Calculated properties

formula & symmetry & system & experimental value & method & remark & result \\
\hline
indium monosulfide (InS) & P6$_3$/mmc, hexagonal & 2D sheet, 1 layer thick & - & r2SCAN+D4 & - & valence band maximum below the vacuum level 6.7 eV \\
Zn$_4$ZrSb$_2$As$_2$ & P4/mmm, tetragonal & - & - & LDA & - & density of states within about 0.4 eV of the Fermi energy 0.302 states/eV per atom \\
zircon-type ZrSiO$_4$ & - & (110) surface plane, 9.4 Å thick & bulk ZrSiO4 (I41/amd): band gap 7.1 eV (estimate from synchrotron-excited luminescence spectra) & RPBE & - & computed band-gap energy 4.0 eV \\
Sc$_2$YAlO$_6$ & Cm, monoclinic & Al$_{Sc}^{0}$ center (site 2 of 2), 30-atom supercell, referenced to the pure elements & - & r2SCAN & doubtful: it includes the strain energy of another functional's geometry & formation energy 1.5 eV \\
SrCaO$_2$ & P$\bar{6}$m2, hexagonal & - & - & MACE-MPA-0 (machine-learned potential) & - & formation energy per atom -2.9 eV atom⁻¹ \\
TaNb$_5$O$_{15}$ & P1, triclinic & - & - & r2SCAN & - & theoretical density 5.454 g cm⁻³; average distance from each atom to its closest neighbor 1.918 Å; unit-cell parameter a 7.015 Å; lattice parameter b 7.157 Å; unit-cell edge length c 7.231 Å; Ta–neighbour distance averaged over the 5 closest atoms 1.993 Å \\
TiNbCo4 & F-43m & neutral H interstitial, 24-atom cell & - & PBE & - & density of states within about 0.4 eV of the Fermi energy 1.446 states/eV per atom; spin polarization P close to the Fermi level -12.30 %; largest local magnetic moment (spin contribution) 0.491 μ_B \\
cubic Ag2O & Pn-3m & - & volume 17.50 Å³/atom (diffraction) & PBEsol & - & volume 17 Å3/atom \\
beta-bismuth monoiodide & - & As$_{Bi}$ center (3-fold site), sublattice concentration 1/12 & - & r2SCAN+D3(BJ) & - & unit-cell parameter a 14.88 Å; lattice parameter b 4.327 Å; unit-cell edge length c 10.63 Å; avg. dopant–NN distance (3 neighbors) 2.781 Å; change in cell volume per atom -1.336 % \\
PtCuSn$_2$ & P$\bar{3}$m1, trigonal & (10$\bar{1}$0) surface plane, 3.5 Å thick & - & LDA & - & computed band-gap energy 0.0 eV \\
Hf$_4$Zr$_2$CN$_5$ & Cm, monoclinic & - & - & PET-OMat-S (machine-learned potential) & - & shear sound speed (polycrystalline) 3.567 km s⁻¹; elastic-constant Debye temperature T$_D$ 515.3 K \\
W2MoSi6 & - & (100) film, about 12 Å thick ({112} on the underlying tetragonal axes) & - & PBE & - & work function 4.8 eV \\
calcium diantimonide (CaSb$_2$) & P2$_1$/m, monoclinic & - & - & r2SCAN & - & volume 29 Å3/atom \\
In$_3$Ga$_4$P$_7$ & P1, triclinic & Sn$_{In}$ center (site 2 of 3), sublattice concentration 1/6 & - & PBEsol & - & substitution energy E$_{sub}$ 1.1 eV \\
Bi2Sb2Se3S3 & Cm & - & - & PET-MAD-S 1.6+D3(BJ) (machine-learned potential) & - & volume 26 Å3/atom \\
HfTi3O8 & I-42m & - & - & MACE-MPA-0 (machine-learned potential) & doubtful: the cell and its end members may not have kept one structure & alloy formation enthalpy from the P42/nmc parent compounds HfO$_2$ and TiO$_2$ -5.334 meV atom⁻¹ \\
CdHg$_2$S$_3$ & P3m1, trigonal & V$_{Hg}^{0}$ center (site 1 of 2), 24-atom supercell, referenced to the pure elements & - & PET-OMat-S+D3(BJ) (machine-learned potential) & - & formation energy 2.6 eV \\
Ba$_2$PCl & R$\bar{3}$m, rhombohedral & - & - & HSE06@PBE & - & computed direct band gap 1.696 eV \\
ZrAs2S6 & P42/m & - & - & PET-OMAD-S (machine-learned potential) & - & second-order elastic constant C$_{44}$ 4.67 GPa; maximum zone-centre vibrational frequency of the computational cell 459.5 cm^-1; Voigt-Reuss-Hill Poisson ratio ν$_{VRH}$ 0.275; polycrystalline longitudinal sound velocity 2.893 km s⁻¹; shear sound speed (polycrystalline) 1.611 km s⁻¹; elastic-constant Debye temperature T$_D$ 177.9 K \\
In2Ga4AlAuSb8 & Cm & - & - & PBE & - & Al–neighbour distance averaged over the 4 closest atoms 2.708 Å; Au–neighbour distance averaged over the 4 closest atoms 2.691 Å \\
SnSe2 & - & neutral Sn vacancy in a sheet, 36-atom cell & - & PBEsol & - & CBM depth below vacuum 5.1 eV \\
rock-salt YAs & Fm-3m & (001) surface, 14.6 Å film & - & PBE & - & surface formation energy 0.7 J/m² \\
Sn$_2$SSe$_3$ & Pm, monoclinic & Sn$_{Se}^{0}$ center (site 2 of 3), supercell of 24 atoms & - & PBE+D3(BJ) & - & average displacement of first-nearest-neighbor atoms away from the defect site 0.052 Å; largest displacement of a host atom 0.611 Å \\
cubic perovskite potassium niobium oxide & - & - & KNbO3 (orthorhombic perovskite, Amm2): formation enthalpy -2.769 eV/atom (powder, 298 K, oxide melt solution calorimetry with thermochemical cycle) & PW91 & doubtful: it includes the strain energy of another functional's geometry & formation energy per atom -2.6 eV atom⁻¹ \\
InGa$_2$As$_3$ & Imm2, orthorhombic & (010) surface plane, 6.2 Å thick & - & SCAN & - & computed band-gap energy 0.3 eV \\
ordered inverse spinel zinc orthotitanate & - & Zn$_{Ti}^{0}$ center, 28-atom supercell, referenced to the pure elements & - & PET-OMat-S (machine-learned potential) & - & formation energy 7.9 eV \\
C49 titanium disilicide & Cmcm, orthorhombic & - & TiSi2 (Cmcm): a = 3.55, b = 13.49, c = 3.55 Å (film, X-ray diffraction, on the paper's own axes) & PBEsol & - & unit-cell parameter a 3.517 Å; lattice parameter b 13.35 Å; unit-cell edge length c 3.557 Å \\
LaAgAl$_3$ & I4mm, tetragonal & - & - & LDA & - & density of states within about 0.2 eV of the Fermi energy 0.282 states/eV per atom \\
MoTaTe$_4$ & P$\bar{6}$m2, hexagonal & Sc$_{Mo}$ center, sublattice concentration 1/4 & - & rev-vdW-DF2 & doubtful: the cells may differ in a second way, such as a distortion that only some of them made, so their differences needn't come from the stated change & density of states within about 0.4 eV of the Fermi energy 0.721 states/eV per atom \\
PdNiSi$_2$ & P2$_1$/m, monoclinic & (010) surface plane, 8.5 Å thick & - & MACE-MPA-0 (machine-learned potential) & - & surface formation energy 1.6 J/m² \\
Cd$_5$MgS$_5$Se & P31m, trigonal & (10$\bar{1}$0) surface plane, 12.4 Å thick & - & PBEsol & - & surface formation energy 0.4 J/m² \\
Cd$_2$SSe & R3m, rhombohedral & P$_{Se}$ center, sublattice concentration 1/7 & - & PBE+D3 & doubtful: it includes the strain energy of another functional's geometry & substitution energy E$_{sub}$ 2.0 eV \\